Calculations on wurtzite-derived BeSiN2 with AM05 yield a ΔE_f of -1.24 eV atom⁻¹. With HSE06+D3, we obtain for monoclinic TaCl5 (space group C2/m, #12) a ΔE_f of -1.50 eV atom⁻¹. When it is measured, the formation enthalpy is -859 kJ/mol (monoclinic, 298 K). Calculations on A15 Mo3Si (space group Pm-3n) with vdW-DF-cx yield a ΔE_f of -0.34 eV atom⁻¹. In the lab, it shows a formation enthalpy of -125.2 kJ/mol, or -0.3244 eV/atom (298 K, combustion calorimetry). With r²SCAN, we obtain for pyrite-type RhSe2 (space group Pa-3) a ΔE_f of -0.46 eV atom⁻¹.